r2SCAN gives Fe3Ge2 (R-3m) a bulk elastic modulus of 123 GPa.
r2SCAN+rVV10 predicts that LaSbS3 (P21/c) has a bulk elastic modulus of 30 GPa.
r2SCAN gives Li2NiSi (F-43m) a bulk elastic modulus of 90 GPa.
r2SCAN gives Ta3Al2N (P4132) a bulk elastic modulus of 227 GPa.
r2SCAN+rVV10 gives MoAlB MAB phase (Cmcm) a bulk elastic modulus of 228 GPa. Measurements on it find a bulk modulus of 232.9 GPa (layered orthorhombic MoAlB, ceramic, 300 K, resonant ultrasound spectroscopy).
r2SCAN+rVV10 predicts that TbCd2Sn (P4/mmm) has a bulk elastic modulus of 69 GPa.
r2SCAN+rVV10 gives Mg8Cd16Zn7MoSe32 (C2) a bulk elastic modulus of 55 GPa.
r2SCAN predicts that Gd4Mo4O11 (Pbam) has a bulk elastic modulus of 178 GPa.
r2SCAN predicts that Mn7Fe (Im-3m) has a bulk elastic modulus of 92 GPa.
r2SCAN predicts that FeNi15Sb4 (P4/mmm) has a bulk elastic modulus of 185 GPa.
r2SCAN+U gives CoW7(P2O7)8 (P-1) a bulk elastic modulus of 59 GPa.
r2SCAN+rVV10 predicts that CsSb (P212121) has a bulk elastic modulus of 14 GPa.